DFT results

| Crystal | Space group | Functional | Remark | net magnetic moment μ [Bohr magnetons per atom] | experimental value |
|---|---|---|---|---|---|
| PuGa3 | P6_3/mmc | r²SCAN | - | 0.0 | - |
| Ca3(BO3)P | P6_3/mmc | r²SCAN | - | 0.0 | - |
| Sr10MnRu4O20 | I4/mmm | r²SCAN | the magnetic order is undecided | 0.0 | - |
| Sc3Ni8Ag | R3m | r²SCAN | the magnetic order is undecided | 0.1 | - |
| CuAlSeS | Pmm2 | r2SCAN+rVV10 | - | 0.0 | - |
| MgBeSi2Sb4 | I-4 | r²SCAN | - | 0.0 | - |
| Na3BiO3 | I-43m | r²SCAN | - | 0.0 | - |
| GdNi2 | Fd-3m | r²SCAN | - | 2.4 | saturation moment per atom = 2.307 μB (magnetization) |
| MgSiAsP | I2_12_12_1 | r2SCAN+rVV10 | - | 0.0 | - |
| Rb2KScF6 | I4/m | r²SCAN | - | 0.0 | - |
| Ti6Rh7Al16 | Fm-3m | PBEsol | - | 0.0 | - |
| ZnSiSb2 | I-42d | HSE06+D3 | - | 0.0 | - |
| CsMgAs | P4/nmm | r2SCAN+rVV10 | - | 0.0 | - |
| Fe3GaSi2 | P-3m1 | r²SCAN | - | 0.0 | - |
| Zr2CuSb3 | P-4m2 | HSEsol | - | 0.0 | - |
| Rb2NaAlO3 | P-1 | r2SCAN+rVV10 | - | 0.0 | - |